α-quartz silicon(IV) oxide | hybrid DFT (HSE06) | calculated energy band gap: 7.78 eV [observed: band gap = 9.0 eV (quartz, approximate)]
Pd6AuZn intermetallic (space group C2/m) | DFT (r2SCAN) (remark: 68% if the elements aren't told apart) | percentage of total facet area from the dominant form in the equilibrium morphology: 35.2 %
calcium indium nitride (CaInN) (space group P4/nmm) | DFT (r2SCAN) | modulus of rigidity: 49 GPa | elastic modulus: 122 GPa
scandium nickel iridium boride (Sc2NiIr5B2) (space group P4/mbm) | DFT (r2SCAN) | bulk elastic modulus: 253 GPa
stannite Cu2HgGeTe4 (space group I-42m), compare: mixture | RPBE against the same mixture relaxed again | RPBE reaction energy for formation from the competing phases: 6 meV atom⁻¹
In3GaAl8Sb12 (space group P1) | HSEsol | magnetization M: 0.00 μB per atom
Heusler Pd2HfAl(331) surface | DFT (r2SCAN) | WF: 4.38 eV
Sr2AlO3Br (space group P21/c) | hybrid DFT (HSE06) | calculated energy band gap: 5.09 eV
NbTeSe (space group R3m) | r2SCAN+rVV10 (remark: the magnetic order is undecided) | maximum local magnetic moment: 0.51 μ_B | magnetization: 0.13 T | unsigned degree of spin polarisation at EF: 66 % | energy of the lowest non-ferromagnetic order relative to the ferromagnetic state: 2 meV per magnetic atom
terbium iridium silicide (Tb2Ir2Si) (space group C2/c), neutral vacancy on the Tb sublattice, Tb-rich chemical potentials | DFT (r2SCAN) | E_form: 2.86 eV
double perovskite Tb2NiMnO6(111) surface | r2SCAN+U (remark: 4f levels left out) | IP: 6.14 eV
RbYSe2 (space group P63/mmc) | DFT (r2SCAN) | formation enthalpy: -2.03 eV atom⁻¹
YThMn4Ge4 (space group P4/mmm) | DFT (r2SCAN) | crystallographic density Dx: 7.47 g/cm^3 | ΔE vs. competing phases: 0 meV atom⁻¹ | cohesive energy: 4.44 eV atom⁻¹ | total DOS at the Fermi energy: 0.40 per eV per atom
Mg2PdCu3 (space group R-3m), (02-21) surface | DFT (r2SCAN) | surface formation energy: 1.40 J m⁻²
CuAs2 (space group P21/c) | hybrid DFT (HSE06) | calculated energy band gap: 1.08 eV
Ni13Ir3 intermetallic (space group Amm2) | DFT (r2SCAN) | maximum local magnetic moment: 0.95 μ_B | magnetization: 0.77 T | unsigned degree of spin polarisation at EF: 56 % | energy of the lowest non-ferromagnetic order relative to the ferromagnetic state: 53 meV per magnetic atom
Zr5Sn3 intermetallic (space group P63/mcm) | r2SCAN+rVV10 | formation enthalpy: -0.67 eV atom⁻¹ [observed: formation enthalpy = -569.6 kJ/mol (direct synthesis calorimetry)]
MnPd2 (space group Pnma) | r2SCAN, Reuss's bound at 300 K | r2SCAN Reuss-averaged bulk modulus at room temperature: 144.4 GPa
LiCu15Al16Se24S8 (space group P1) | B3LYP | magnetization M: 0.00 μB per atom
hafnium molybdenum carbide (Hf2MoC3) (space group P-3m1) | DFT (r2SCAN) | magnetization M: 0.00 μB per atom
scandium titanium nitride (Sc2TiN) (space group Immm), (105)-oriented surface | r2SCAN+rVV10 | surface formation energy: 1.71 J m⁻²
ordered GeTe0.5Se0.5 (space group R-3m) | hybrid DFT (HSE06) | calculated energy band gap: 0.49 eV
iron platinum antimonide (Fe3PtSb8) (space group P2/m) | DFT (r2SCAN) | formation enthalpy: -0.07 eV atom⁻¹
ScPtAl intermetallic (space group Pnma) | r2SCANh | mean atomic volume: 17.4 A^3/atom